DFT results

We ran DD-RSH-CAM with spin-orbit coupling on Cs2Pb2ClF5 (Imm2) and found that its theoretical bandgap energy is 5.1 eV. When AuSb3 (R-3m) is calculated with DFT-PBEsol, the theoretical bandgap energy is 0.0 eV. When BiMnCrS4 (P2/m) is calculated with DFT-HSE06, the theoretical bandgap energy is 0.0 eV. When normal spinel MgIn$_{2}$O$_{4}$ is calculated with DFT-HSE06, the theoretical bandgap energy is 3.5 eV. When Tl$_{2}$TiO$_{3}$ (Cmcm) is calculated with DFT-HSE06, the theoretical bandgap energy is 2.7 eV. We ran DFT-HSE06 on B$_{2}$O$_{3}$ (Fdd2) and found that its theoretical bandgap energy is 7.5 eV. In the lab, B2O3 (α, hexagonal, P3121) shows a band gap of 9.0 eV. We ran HSE06+D3 on Zn2BeH2F4 (C2) and found that its theoretical bandgap energy is 6.1 eV. When Sc2PtAg (Fm-3m) is calculated with DFT-PBEsol, the theoretical bandgap energy is 0.0 eV. We ran DD-r2SCANH with spin-orbit coupling on Sb$_{2}$TeS$_{2}$ (P2$_{1}$/c) and found that its theoretical bandgap energy is 1.5 eV. We ran DFT-r2SCAN on LaInSn$_{2}$ (P4/mmm) and found that its theoretical bandgap energy is 0.0 eV. When CsSbS$_{2}$ (C2/c) is calculated with DFT-HSE06, the theoretical bandgap energy is 2.5 eV. When LaSnTaO$_{6}$ (P321) is calculated with DFT-PBEsol, the theoretical bandgap energy is 2.8 eV. When BaIr$_{2}$In$_{9}$ (P6/mmm) is calculated with DFT-PBEsol, the theoretical bandgap energy is 0.0 eV. We ran DFT-HSE06 on Cu$_{4}$TiS$_{4}$ (I$\bar{4}$2m) and found that its theoretical bandgap energy is 2.4 eV. When KLiBe$_{2}$F$_{6}$ (I4) is calculated with DFT-r2SCAN, the theoretical bandgap energy is 7.7 eV. When Zn$_{2}$(BO$_{3}$)(OH) (P2$_{1}$) is calculated with DD-RSH-CAM with spin-orbit coupling, the theoretical bandgap energy is 7.6 eV. When it is measured, the band gap is 5.33 eV (powder, 295 K, diffuse reflectance). When ZnAlAsTe (R3m) is calculated with r2SCAN+rVV10, the theoretical bandgap energy is 1.6 eV. We ran G0W0 with spin-orbit coupling on CaCdP2Zn (P21/m) and found that its theoretical bandgap energy is 1.6 eV. When CsNa$_{2}$As (Fm$\bar{3}$m) is calculated with DFT-HSE06, the theoretical bandgap energy is 1.2 eV. When CaHgB$_{4}$O$_{8}$ (P$\bar{1}$) is calculated with DFT-HSE06, the theoretical bandgap energy is 5.2 eV. We ran DFT-HSE06 on BaSrO$_{2}$ (R$\bar{3}$m) and found that its theoretical bandgap energy is 4.0 eV. We ran DD-r2SCANH with spin-orbit coupling on TlAl$_{3}$(BO$_{3}$)$_{4}$ (R32) and found that its theoretical bandgap energy is 4.6 eV. We ran DD-r2SCANH with spin-orbit coupling on ThTiO$_{4}$ (I4$_{1}$/amd) and found that its theoretical bandgap energy is 6.4 eV. When Zn$_{2}$GeSiSb$_{4}$ (I$\bar{4}$) is calculated with DFT-HSE06, the theoretical bandgap energy is 0.7 eV. We ran r2SCAN+rVV10 on Na$_{2}$TlSbS$_{3}$ (P2$_{1}$3) and found that its theoretical bandgap energy is 2.0 eV. When elpasolite-type K$_{2}$NaGaF$_{6}$ is calculated with r2SCAN+rVV10, the theoretical bandgap energy is 7.4 eV. When Ge$_{2}$AsP (Pnma) is calculated with DFT-HSE06, the theoretical bandgap energy is 0.4 eV. We ran DD-r2SCANH with spin-orbit coupling on Li$_{7}$NbO$_{4}$F$_{4}$ (Fmm2) and found that its theoretical bandgap energy is 5.0 eV. When K$_{2}$Mg(CO$_{3}$)$_{2}$ (R$\bar{3}$m) is calculated with DFT-HSE06, the theoretical bandgap energy is 6.2 eV. We ran DFT-HSE06 on NaScO2 (I41/amd) and found that its theoretical bandgap energy is 5.3 eV. We ran r2SCAN+rVV10 on TlInI2 (R-3m) and found that its theoretical bandgap energy is 1.7 eV. When LiPb$_{3}$InSe$_{5}$ (Cm) is calculated with DFT-HSE06, the theoretical bandgap energy is 0.7 eV.